{"formula": "tetragonal PbMg4P2As2", "sg": "P4/mmm, no. 123", "xc": "r²SCAN", "ΔEf [eV per atom]": -0.34}
{"formula": "Co2Ni3PtGe6", "sg": "Pm", "xc": "MACE-MPA-0 (machine-learned potential)", "minimum optical phonon frequency ω_min at the Γ point (imaginary modes negative) [cm^-1]": 68.13}
{"formula": "monoclinic C6H12N2S4Sn", "sg": "C2/c, no. 15", "xc": "rVV10", "remark": "doubtful", "hole eff. mass (directional harmonic avg.) [mₑ]": 4.687}
{"formula": "tetragonal Ag7Fe", "sg": "I4/mmm, no. 139", "xc": "GGA-PBEsol", "highest spin magnetic moment among all atomic sites [μ_B]": 2.995}
{"formula": "Hg3Zn3Se4Te2", "sg": "Cm", "case": "-1.6% biaxial strain in the (100) plane", "xc": "Stillinger-Weber (force field)", "volume per atom [A^3/atom]": 26.8}
{"formula": "Y2AgCd", "sg": "P4/mmm", "case": "+3.6% biaxial strain in the (001) plane", "xc": "GGA-PBEsol", "volume per atom [A^3/atom]": 24.6}
{"formula": "cubic CdPtVLi", "sg": "F-43m, no. 216", "xc": "PET-OMat-S+D3(BJ) (machine-learned potential)", "longitudinal sound velocity vl (polycrystalline) [km/s]": 4.506, "transverse elastic wave velocity in the polycrystal [km/s]": 1.959, "Debye temperature from elastic constants [K]": 269.9}
{"formula": "hexagonal gallium phosphide", "measured": "GaP (F-43m): electron mass 0.25 m_e (n-type, cyclotron mass, B along [100], pulsed-field cyclotron resonance)", "xc": "GLLB-SC", "electron effective mass m* [mₑ]": 0.19}
{"formula": "monoclinic GaIn3P3Sb", "sg": "Cm, no. 8", "xc": "PET-OMAD-S (machine-learned potential)", "ΔEf [eV per atom]": -0.15}
{"formula": "orthorhombic RuSb", "sg": "Pnma, no. 62", "case": "(010) biaxial strain, ε∥ = +2.4%, ε⊥ = 0", "xc": "r²SCAN", "average distance from each atom to its closest neighbor [Å]": 2.655, "shortest Sb–X distance (X in the first shell) [Å]": 2.655, "longest Sb bond length in the first coordination shell [Å]": 2.773}
{"formula": "tetragonal In5PAs4", "sg": "I4/mmm, no. 139", "xc": "r²SCAN-L", "volume per atom [A^3/atom]": 22.8}
{"formula": "trigonal ZrHf3Se3Te5", "sg": "P3m1, no. 156", "case": "at 1 GPa", "xc": "N12-SX", "calculated band-gap energy [eV]": 0.00}
{"formula": "cubic In3MgRh", "sg": "Pm-3m, no. 221", "xc": "GGA-PBEsol", "ΔEf [eV per atom]": -0.02}
{"formula": "tetragonal NiPd2TiGe2", "sg": "P-4m2, no. 115", "xc": "r²SCAN", "volume per atom [A^3/atom]": 15.1}
{"formula": "trigonal CrLiRb2I6", "sg": "P-3m1, no. 164", "case": "under biaxial strain of -1.5% in the (0001) plane", "xc": "HSE", "calculated band-gap energy [eV]": 1.86}
{"formula": "cubic neptunium monotelluride", "sg": "Fm-3m, no. 225", "xc": "r²SCAN", "magnetization M [μB/atom]": 2.28}
{"formula": "orthorhombic Ta2LuLaN4O2", "sg": "Fmm2, no. 42", "xc": "GGA-PBEsol", "ΔEf [eV per atom]": -2.00}
{"formula": "La4SbP2Se", "sg": "P2/m", "xc": "HSE", "minimum optical phonon frequency ω_min at the Γ point (imaginary modes negative) [cm^-1]": 79.57}
{"formula": "trigonal silicon carbide", "sg": "P3m1, no. 156", "measured": "SiC (24-layer polytype, R3m): volume 10.37 Å³/atom (diffraction)", "xc": "r²SCAN", "volume per atom [A^3/atom]": 10.7}
{"formula": "Sn3Si4Ge7", "sg": "R3m", "case": "R3m order with 14% unlike pairs", "xc": "GGA-PBEsol", "total energy with respect to the R3m configuration with 29% unlike-atom pairs [meV per atom]": -0.469}
{"formula": "hexagonal AlV3", "sg": "P63/mmc, no. 194", "xc": "DFT-LDA", "volume per atom [A^3/atom]": 13.2}
{"formula": "cubic SnIrTiLi", "sg": "F-43m, no. 216", "xc": "GGA-PBEsol", "compression modulus [GPa]": 158}
{"formula": "rhombohedral FeTi3S6", "sg": "R-3, no. 148", "xc": "r²SCAN", "density of states within about 0.2 eV of the Fermi energy [states/eV per atom]": 0.497}
{"formula": "Mg4Zn3O7", "sg": "R-3m", "case": "at 8 GPa", "xc": "LAK", "electron effective mass m* [mₑ]": 0.39}
{"formula": "rhombohedral AlInO3", "sg": "R3c, no. 161", "case": "under biaxial strain of -1% in the (0001) plane", "xc": "r²SCAN", "out-of-plane strain ε⊥ for the (0001) orientation [%]": 0.709}
{"formula": "monoclinic Al4In2AsPSb4", "sg": "Cm, no. 8", "case": "applied [001]–[010] shear of +3.38%", "xc": "r²SCAN0", "calculated band-gap energy [eV]": 1.01}
{"formula": "MgZrGa6", "sg": "C2/m", "case": "C2/m order", "xc": "GGA-PBEsol", "ΔEf [eV per atom]": -0.29}
{"formula": "orthorhombic Fe3Mn", "sg": "Pmma, no. 51", "xc": "GGA-PBEsol", "density of states within about 0.2 eV of the Fermi energy [states/eV per atom]": 1.152, "spin polarization ratio near the Fermi energy [%]": 47.09, "highest spin magnetic moment among all atomic sites [μ_B]": 2.212}
{"formula": "tetragonal GeCO4", "sg": "I-4, no. 82", "xc": "vdW-DF-cx", "compression modulus [GPa]": 67}
{"formula": "tetragonal AgCu2Ga", "sg": "P4/mmm, no. 123", "case": "fixed AuCu2Ag cell", "xc": "HSE", "compression modulus [GPa]": 85}
{"formula": "orthorhombic Cd3PbSeTe3", "sg": "Pmm2, no. 25", "case": "under biaxial strain of -0.5% in the (001) plane", "xc": "B3LYP", "calculated band-gap energy [eV]": 2.07}
{"formula": "rhombohedral Zn7Hf6", "sg": "R-3m, no. 166", "xc": "r²SCAN", "C33 [GPa]": 186.5, "C44 [GPa]": 59.45, "Poisson's ratio (Hill)": 0.279, "longitudinal sound velocity vl (polycrystalline) [km/s]": 4.199, "transverse elastic wave velocity in the polycrystal [km/s]": 2.326, "Debye temperature from elastic constants [K]": 298.8}